Simulation summary

Within r²SCAN, hexagonal ScV6Ge4Si2 [P6/mmm, #191] is found to have a formation energy of -0.47 eV per atom.
monoclinic Rb7Ba2Ni [C2/m, #12] was studied in r²SCAN, where its volume equals 77.7 Å³ per atom.
Within HSE06, CsS2O6F [P1] is found to have a calculated least direct gap of 6.90 eV and a density of 2.27 g/cm³.
Within r²SCAN, tetragonal Ti4NbAl3 [I4/mmm, #139] (no spin) is found to have a volume of 16.4 Å³ per atom.
RbCoO2 [I-42d] (transition: Néel) was studied in r2SCAN+U fit to orders, Monte Carlo, where its Néel temperature by the fit to orders equals 666 K.
Within r²SCAN, tetragonal V4NiP [P4/mcc, #124] is found to have a magnetic moment of 0.33 μB per atom.
Within r2SCAN+rVV10, RuBr3 [Pmmn] is found to have a density of 5.35 g/cm³, an energy above competing phases of -84 meV/atom and a cohesive energy of 3.19 eV/atom. When it is measured, the density is 5.42 g/cm³ (single crystal, directly measured density).
monoclinic CoAlO(AsO4) [C2/c, #15] was studied in HSE06, where its calculated least direct gap equals 4.07 eV and its density equals 4.57 g/cm³.
tetragonal RbNaS [P4/nmm, #129] was studied in HSE06, on r2SCAN+rVV10's cells, where its HSE06 gap's slope with pressure equals 160.3 meV per GPa.
Within r2SCAN+rVV10, orthorhombic KNaZnSn [Pmmn, #59] is found to have a magnetic moment of 0.00 μB per atom.
Within r2SCAN+rVV10, orthorhombic MnBr3 [Fddd, #70] is found to have a density of 4.46 g/cm³, an energy above competing phases of -26 meV/atom and a cohesive energy of 2.92 eV/atom.
Within r²SCAN, tetragonal Au(BF4)F [P4/n, #85] is found to have a largest atomic moment of 0.40 μB, a magnetisation of 0.00 T and a lead of parallel spins over the best other order of -47 meV per magnetic atom.
tetragonal BaPbI2F2 [P4/nmm, #129] was studied in HSE06+D3, where its calculated least direct gap equals 3.01 eV, its density equals 6.76 g/cm³ and its energy above competing phases equals 50 meV/atom.
BeCO3 [Pma2] was studied in r²SCAN, where its density equals 2.25 g/cm³, its energy above competing phases equals 7 meV/atom and its cohesive energy equals 6.04 eV/atom.
hexagonal K2Ag [P6/mmm, #191] was studied in r²SCAN, where its density equals 2.72 g/cm³, its energy above competing phases equals 222 meV/atom, its cohesive energy equals 1.30 eV/atom and its states at Fermi level equals 0.39 per eV per atom.
Within r²SCAN, monoclinic ordered Mg0.5Zn0.5P2 [P21/c, #14] is found to have an electronic permittivity by r2SCAN of 7.71.
half-Heusler GdNiBi was studied in r²SCAN, where its energy given off on taking up N2 equals 2.76 eV per molecule and its mass that the first step takes up as N2 equals 3.3 %.
monoclinic Lu2BeTiO6 [Pc, #7] was studied in r2SCANh, where its volume equals 10.3 Å³ per atom.
hexagonal MoCl3 [P63/mcm, #193] was studied in r2SCAN+rVV10, where its largest atomic moment equals 1.82 μB, its magnetisation equals 0.00 T and its lead of parallel spins over the best other order equals -146.3 meV per magnetic atom.
Within HSE06, monoclinic Li2H4S3 [C2, #5] is found to have a calculated least direct gap of 4.63 eV.
tetragonal LiMn2F6 [P42/mnm, #136] was studied in r²SCAN, where its volume equals 11.4 Å³ per atom.
Within r²SCAN, PdPtSi [I-4m2] is found to have a volume of 15.3 Å³ per atom.
perovskite YbCrO3 was studied in a study of an altermagnet's splitting in HSE06 (with r2SCAN's k-mesh correction), where its mean altermagnetic splitting in HSE06 equals 0.016 eV.
orthorhombic BaGeF4 [Aem2, #39] was studied in r2SCAN+rVV10, where its formation energy equals -3.29 eV per atom.
IrCu [P-6m2] was studied in r²SCAN, where its magnetic moment equals 0.27 μB per atom.
rhombohedral Ge4P3H7 [R3, #146] was studied in HSE06, where its calculated least direct gap equals 4.13 eV.
Within r2SCAN+rVV10, Rb2NaGdCl6 [P21/c] (remark: the crystal is unstable) is found to have an energy of hydrolysis to HCl of 0.20 eV per H₂O.
Within r2SCAN+rVV10, Ta3NbSe2 [P4mm] is found to have a calculated band gap of 0.00 eV.
Within r2SCAN+rVV10, Fe3Co3Si2 [P42/mcm] is found to have a magnetic moment of 1.38 μB per atom. In the lab, Fe1.5Co1.5Si (alloy, Fm-3m) shows a saturation moment per atom of 1.405 μB (1.8 K, SQUID magnetometry).
Na8Sr3MgNi4F24 [P1] was studied in r²SCAN, where its volume equals 12.6 Å³ per atom.
tetragonal Be2PdS3 [P42/mmc, #131] (compare: mixture) was studied in RPBE against the same mixture, where its energy in RPBE above the mixture of its competing phases equals 15 meV per atom.
Within HSE06, monoclinic LiBe(CO3)F [Cc, #9] is found to have a volume of 11.8 Å³ per atom.